Computed values

formula & symmetry & case & functional & remark & average volume per atom [A^3/atom] & lab value \\
\hline
NbCuNi6 & Cmmm, #65 & pressure: 2 GPa & GGA-PBEsol & - & 11 & - \\
ordered Sr2Sb0.75As0.25 & Amm2, #38 & - & GGA-PBEsol & - & 35 & - \\
molybdenum mononitride & P63/mmc, #194 & - & r²SCAN & - & 10 & MoN (P63mc): volume = 10.01 Å³/atom (diffraction) \\
Pb3Sn2Se5 & R-3m, #166 & - & MACE-MPA-0 (machine-learned potential) & - & 29 & - \\
NbOI2 & C2/m & - & MACE-MPA-0+D3(BJ) (machine-learned potential) & - & 28 & - \\
Mg2BeSe3 & Cc, #9 & - & HSE & - & 23 & - \\
beryllium acetylide & P42/mnm, #136 & - & rev-vdW-DF2 & - & 9 & - \\
Zr2Se & P63/mmc, #194 & - & LAK & - & 23 & Zr2Se (Pnnm): volume = 19.98 Å³/atom (diffraction) \\
ordered Cd0.5Zn0.5S0.5Se0.5 & P3m1, #156 & - & MS-B86bl & - & 25 & - \\
BaHfBi2 & R-3m & - & PET-OMat-S (machine-learned potential) & - & 35 & - \\
RbLi2F3 & I4/mmm & - & r2SCAN+D3(BJ) & - & 12 & - \\
dicalcium silicate & Fddd, #70 & - & MS0 & - & 13 & Ca2SiO4 (P21/c): volume = 12.36 Å³/atom (diffraction) \\
ordered NbRh2Zn0.5Hg0.5 & Cmmm, #65 & - & r²SCAN & - & 15 & - \\
alpha-calcium fluoride & - & - & r2SCAN+D3(BJ)-ATM & - & 13 & volume = 13.59 Å³/atom (diffraction) \\
ordered CdS0.25Se0.5Te0.25 & R3m, #160 & (10-10) biaxial strain, ε = -1% & GGA-PBEsol & - & 28 & - \\
Al2S2Se & Imm2, #44 & - & GGA-PBEsol & - & 22 & - \\
ordered Ga0.25Al0.75As0.25Sb0.75 & P3m1, #156 & - & r²SCAN & - & 28 & - \\
Be3Hg5S6Se2 & P3m1, #156 & - & M06-SX & - & 22 & - \\
Ag2CuTaTe4 & P-42m, #111 & pressure: 6 GPa & HSE & - & 26 & - \\
Ca3SeC3 & P-6m2, #187 & -2.25% strain applied along the [0001] axis & r²SCAN & - & 19 & - \\
LaPd2PtAuAg & Cm, #8 & - & HSE & - & 19 & - \\
magnesium oxide & P42/mnm, #136 & - & SCAN+rVV10 & - & 12 & MgO (Fm-3m): volume = 9.34 Å³/atom (diffraction) \\
SnGe2C & R3m, #160 & - & r²SCAN & - & 19 & - \\
BeCd3Te4 & P-43m, #215 & - & r²SCAN & - & 32 & - \\
In2GaP2As & I-4m2 & +1.5% biaxial strain in the (001) plane & DFT-LDA & - & 24 & - \\
ordered HgMnS1.5Te0.5 & Pm, #6 & - & optPBE-vdW & - & 25 & - \\
ordered Mg0.4Cd0.4Zn0.2Te & R3m, #160 & - & HSE & - & 33 & - \\
TiCoAgCu & F-43m, #216 & - & r²SCAN & - & 14 & - \\
POBr & P4/nmm, #129 & - & rev-vdW-DF2 & - & 16 & - \\
HfCuGe & P63/mmc, #194 & - & GGA-PBEsol & - & 16 & - \\
GeSi3O8 & Pmmm & - & rigid-ion Morse (force field) & - & 9 & - \\
Y2OS2 & Cmc21, #36 & - & r2SCAN+D3(BJ) & doubtful & 19 & Y2OS2 (P21/c): volume = 19.20 Å³/atom (293 K, diffraction) \\